Simulation summary

- NaH2PO4 [Fdd2]: HSE06 hybrid DFT ΔHf -1.86 eV/atom; vs expt.: NaH2PO4 (P21/c): formation enthalpy = -1536.8 kJ/mol (298 K)
- alpha-UO3 [P-3m1]: r2SCAN meta-GGA ΔHf -3.17 eV/atom; vs expt.: UO3 (phase not stated): formation enthalpy = -1263.6 kJ/mol (298 K)
- CeNCl [No. 129]: r2SCAN meta-GGA modulus of rigidity (G) 41 GPa, modulus of elasticity in tension 104 GPa
- BaZn2(BO3)2 [P212121]: G0W0 with the Bethe-Salpeter equation (from r2SCAN) (remark: estimated for the indirect exciton, with the direct one at 5.68 eV) computed optical bandgap at the G0W0/BSE level 5.56 eV
- Sr2CaMgSi2 [P21/m]: r2SCAN meta-GGA volume 27.9 Å^3/atom
- ordered CoSn0.5Ge0.5S3 [No. 101]: r2SCAN meta-GGA volume 22.8 Å^3/atom
- PbSbF9 [No. 15]: r2SCAN meta-GGA ΔHf -2.23 eV/atom
- MgInGaTe4 [I-4]: r2SCAN meta-GGA volume 34.1 Å^3/atom
- Na9Sm6NbO16 [No. 10]: r2SCAN meta-GGA (remark: 4f moments left out) magnetic moment 0.00 μB/atom
- Ni4Au2Si7 [No. 12]: r2SCAN meta-GGA computed bandgap 0.00 eV
- Cr2O3 [R-3]: r2SCAN+U volume 10.1 Å^3/atom; vs expt.: Cr2O3 (R-3c): volume = 9.64 Å³/atom (298 K, diffraction)
- Bi25O24Cl27 [No. 1]: r2SCAN+rVV10 modulus of rigidity (G) 20 GPa, modulus of elasticity in tension 51 GPa
- Mn(HCO3)2 (manganese(II) bicarbonate) [No. 14]: r2SCAN+U+rVV10 mass density 2.77 g cm⁻³, E_compound − E_competing phases 12 meV per atom
- Pr2Fe3Co6Si9 [No. 139]: r2SCAN meta-GGA mass density 6.83 g cm⁻³, E_compound − E_competing phases 19 meV per atom, density of states at the Fermi level 0.32 per eV per atom
- ZrRuSi [P-62m]: DFT (PBE) ΔHf -0.94 eV/atom
- TlFe2F7 [No. 26]: r2SCAN+U mass density 5.23 g cm⁻³
- Li2CrF4 [No. 12]: r2SCAN meta-GGA mass density 3.06 g cm⁻³, cohesion energy 4.40 eV/atom
- Bi2OS2 [P4/nmm]: optB86b-vdW mass density 7.55 g cm⁻³, E_compound − E_competing phases -5 meV per atom
- EuMnSi [No. 194]: r2SCAN meta-GGA magnetic moment 0.00 μB/atom
- Rb2HgSnTe4 [I-42m]: HSE06 hybrid DFT computed smallest direct gap 1.58 eV
- TlTbF6 [No. 38]: optB86b-vdW mass density 8.15 g cm⁻³, E_compound − E_competing phases 29 meV per atom
- Na15U2P3 [No. 166]: r2SCAN meta-GGA volume 35.6 Å^3/atom
- CsNa5S3 [No. 38]: r2SCAN meta-GGA magnetic moment 0.00 μB/atom
- UOS (uranium oxysulfide) [No. 129]: r2SCAN meta-GGA mass density 9.50 g cm⁻³, cohesion energy 6.55 eV/atom; vs expt.: density = 9.644 g/cm³ (tetragonal)